{"compound": "Co2B", "space_group": "I4/mcm", "method": "r2SCAN meta-GGA", "bulk modulus K [GPa]": 281}
{"compound": "LiAlW2N4", "space_group": "P-3m1", "method": "r2SCAN meta-GGA", "bulk modulus K [GPa]": 239}
{"compound": "V₅B₂As", "space_group": "I4/mcm", "method": "r2SCAN meta-GGA", "bulk modulus K [GPa]": 237}
{"compound": "YbSiN₂", "space_group": "P2₁/c", "method": "r2SCAN meta-GGA", "bulk modulus K [GPa]": 129}
{"compound": "LuFe4As2", "space_group": "P42/mnm", "method": "r2SCAN meta-GGA", "bulk modulus K [GPa]": 129}
{"compound": "Sr₃Sc₂O₅Se", "space_group": "P4/mmm", "method": "r2SCAN meta-GGA", "bulk modulus K [GPa]": 91}
{"compound": "CdZn₂CrN₄", "space_group": "I4̄", "method": "r2SCAN meta-GGA", "bulk modulus K [GPa]": 156}
{"compound": "orthorhombic CrB", "method": "r2SCAN meta-GGA", "bulk modulus K [GPa]": 284, "observed": "bulk modulus 269 GPa (powder, X-ray diffraction under hydrostatic compression)"}
{"compound": "MgFe₂Si₄O₁₂", "space_group": "P1̄", "method": "r2SCAN+U+rVV10", "bulk modulus K [GPa]": 72}
{"compound": "Ti3CrCo4Si4", "space_group": "Pm", "method": "DFT (PBEsol)", "bulk modulus K [GPa]": 200}
{"compound": "Mn₂VI₆", "space_group": "Pnnm", "method": "r2SCAN+U+rVV10", "bulk modulus K [GPa]": 23}
{"compound": "Zr₆Ta₂NbC₂N₇", "space_group": "R3m", "method": "r2SCAN meta-GGA", "bulk modulus K [GPa]": 284}
{"compound": "K₃SiTe₃", "space_group": "C2/m", "method": "r2SCAN meta-GGA", "bulk modulus K [GPa]": 16}
{"compound": "Be₄As₂Te", "space_group": "P4₂/nmc", "method": "r2SCAN+rVV10", "bulk modulus K [GPa]": 76}
{"compound": "Mo₂MnB₂", "space_group": "P4/mbm", "method": "r2SCAN meta-GGA", "bulk modulus K [GPa]": 277}
{"compound": "AlRuO₄", "space_group": "P2₁/c", "method": "r2SCAN meta-GGA", "bulk modulus K [GPa]": 235}
{"compound": "orthorhombic CuGeO₃", "space_group": "Pmma", "method": "r2SCAN+U", "bulk modulus K [GPa]": 52, "observed": "bulk modulus 40 GPa (energy-dispersive synchrotron X-ray diffraction)"}
{"compound": "Ti3ZnC2", "space_group": "P63/mmc", "method": "DFT (PBEsol)", "bulk modulus K [GPa]": 157}
{"compound": "Ba₄TaV₃O₁₂", "space_group": "Immm", "method": "r2SCAN meta-GGA", "bulk modulus K [GPa]": 160}
{"compound": "Ba4Ti3Si(BO3)8", "space_group": "R-3c", "method": "r2SCAN+rVV10", "bulk modulus K [GPa]": 113}
{"compound": "Ti₉Mn₉Al₂", "space_group": "P4₂/m", "method": "DFT (PBEsol)", "bulk modulus K [GPa]": 173}
{"compound": "V₂IrB", "space_group": "Cmcm", "method": "DFT (PBEsol)", "bulk modulus K [GPa]": 274}
{"compound": "BeWN₂", "space_group": "Pnnm", "method": "r2SCAN meta-GGA", "bulk modulus K [GPa]": 279}
{"compound": "Li₂NiMn₂AlO₈", "space_group": "C2/m", "method": "r2SCAN+U", "bulk modulus K [GPa]": 148}